Calculated properties

[rMGGAC] Au2BrI, Zn substituting for Au in a sheet, Zn doping level: 25% (remark: doubtful): vacuum work function = 4.74 eV
[HSE06] triclinic Ag7Cu2 [P-1, no. 2], (100) surface, 4.8 Å thin film (remark: doubtful: a label or description may not fit the structure that was computed): vacuum work function = 3.92 eV
[HSE06] monoclinic Zn5SeTe4 [Cm, no. 8], (010) surface, 4.2 Å thin film: calculated band gap = 3.30 eV
[HSE06] trigonal Mg2Cd4S3Se3 [P3m1, no. 156], neutral S vacancy defect (next to 3 Cd and 1 Mg), 36 atoms per supercell: calculated max. energy gap near E_F = 1.967 eV, calculated gap between the highest occupied and lowest unoccupied levels = 1.967 eV
[r2SCAN] marcasite-type RuP2 [Pnnm]: calculated density = 6.198 g/cm3, mean nearest-neighbor separation = 2.272 Å, unit-cell parameter a = 5.111 Å, lattice constant b = 5.899 Å, c = 2.897 Å, mean nearest-neighbor distance d_NN(P) = 2.230 Å [measured: density 6.256 g/cm³ (loellingite, 298 K), a = 5.117, b = 5.891, c = 2.871 Å (diffraction, on the paper's own axes)]
[LDA] orthorhombic SrHN [Cmcm, no. 63] (remark: doubtful: it includes the strain energy of another functional's geometry): E_form = -0.94 eV atom⁻¹
[PBEsol] hexagonal Zr4InSiC2 [P-6m2, no. 187], (11-20) surface, 5.0 Å thin film: calculated band gap = 0.00 eV
[r²SCAN+D3(BJ)] Sr2Zn5Sn3 [P4mm], neutral Sn-on-Zn antisite (next to 2 Sn and 2 Zn), 30-atom cell: electronic density of states near the Fermi level (within about 0.4 eV) = 0.230 states/eV per atom
[HSE03] hexagonal CrRh3 [P-6m2, no. 187], (11-20) surface, 5.3 Å thin film: calculated band gap = 0.00 eV
[MS1] monoclinic In2GaBP4 [Pm, no. 6], neutral P vacancy defect (site 4 of 4), relative to the pure elements, supercell of 32 atoms (remark: doubtful: it includes the strain energy of another functional's geometry): formation enthalpy = 1.61 eV
[PBEsol] Ba2OHI, film with its surfaces parallel to the (100) planes, ~12 Å thick, indexed on the ordered crystal's axes, outermost Ba replaced by Pb: electron affinity (EA) = 2.41 eV
[rVV10] Ti2ZrMoSe8 [C2/m], sheet, 1 layer: net spin moment = 0.14 μ_B/atom
[r2SCAN] triclinic BaSc2Se4O12 [P-1, no. 2], Ga substituting for Se (site 2 of 2), 1 in every 8 substituted: total spin magnetic moment of the cell = 1 μ_B, maximum local spin moment = 0.137 μ_B
[r²SCAN+D3(BJ)] trigonal TaSn3SSe7 [P3m1, no. 156], Te substituting for S, 1 in every 4 substituted: unit-cell parameter a = 3.736 Å, c = 25.01 Å, ⟨d⟩ from the doped site to its 3 NNs = 2.856 Å, atomic volume change ΔΩ/Ω_0 = 1.681 %
[r2SCAN] rhombohedral Al2PAs [R-3m, no. 166], Sb substituting for As, Sb doping level: 5.56%: electronic density of states near the Fermi level (within about 0.4 eV) = 0.265 states/eV per atom
[SCAN] orthorhombic HfZrTi2As2 [Cmcm, no. 63]: calculated band gap = 0.00 eV
[r2SCAN] tetragonal lead titanate [P4mm, no. 99], Se substituting for Ti, 1 in every 8 substituted: calculated max. energy gap near E_F = 2.441 eV, calculated gap between the highest occupied and lowest unoccupied levels = 2.441 eV
[PET-OMat-S (machine-learned potential)] cubic ZrRhAs [F-43m, no. 216], (110) surface, 4.3 Å thin film: γ_surf = 1.50 J/m^2
[DSH] B-type gadolinium oxide: calculated max. energy gap near E_F = 6.114 eV, calculated gap between the highest occupied and lowest unoccupied levels = 6.114 eV, maximum local spin moment = 6.983 μ_B [measured: optical gap 5.1 eV (roughly, at an unstated temperature, by electron energy-loss spectroscopy, on a thinned polycrystal)]
[PBEsol] tetragonal Y4InS3 [I4/mmm, no. 139]: electronic density of states near the Fermi level (within about 0.4 eV) = 0.299 states/eV per atom, Voigt–Reuss–Hill shear modulus = 47.79 GPa, Hill Young's modulus E_H = 120.1 GPa, elastic constant C11 = 197.7 GPa, elastic constant C12 = 25.42 GPa, elastic constant C13 = 20.87 GPa
[r2SCAN] monoclinic V8Al [C2/m, no. 12]: electronic density of states near the Fermi level (within about 0.4 eV) = 1.260 states/eV per atom
[r2SCAN] HfCuZn [P-62m]: electronic density of states near the Fermi level (within about 0.2 eV) = 0.530 states/eV per atom
[r2SCAN] cubic NbFeIrAl [F-43m, no. 216], neutral Nb vacancy defect, relative to the pure elements, supercell of 32 atoms (remark: doubtful): formation enthalpy = 1.94 eV
[Hartree-Fock] monoclinic SrZnC2N4 [P2_1/m, no. 11], Se substituting for N (site 2 of 3), 1 in every 16 substituted: total spin magnetic moment of the cell = 1 μ_B, maximum local spin moment = 0.350 μ_B
[PBEsol] trigonal LiLuSTe [P3m1, no. 156] (remark: without LO-TO splitting): highest-frequency Γ mode without LO–TO splitting = 386 1/cm
[r2SCAN] hexagonal thallium(I) orthoborate (Tl3BO3) [P6_3/m, no. 176], neutral Tl vacancy defect, 28 atoms per supercell (remark: doubtful): total spin magnetic moment of the cell = 0.339 μ_B, maximum local spin moment = 0.024 μ_B
[vdW-DF-C09] tetragonal HfTiMoNi [P4mm, no. 99], (110) surface, 11.2 Å thin film: γ_surf = 2.62 J/m^2
[PBEsol] Cu5Zn2Al [I4/mmm], (100) surface, 5.6 Å film: γ_surf = 1.64 J/m^2
[rVV10] trigonal HfPd3Te7Se [P3m1, no. 156], Br substituting for Te (site 2 of 7), 1 in every 21 substituted: ΔE_sub = -0.67 eV
[r2SCAN] trigonal Y3AgIn3Ge2 [P31m, no. 157]: unit-cell parameter a = 7.426 Å, c = 4.311 Å
[N12-SX] Sc2Si3 [Fdd2], (100) surface, 9.0 Å film: electronic density of states near the Fermi level (within about 0.2 eV) = 0.361 states/eV per atom
[HSE12] monoclinic Ti5N [C2/c, no. 15]: electronic density of states near the Fermi level (within about 0.4 eV) = 0.372 states/eV per atom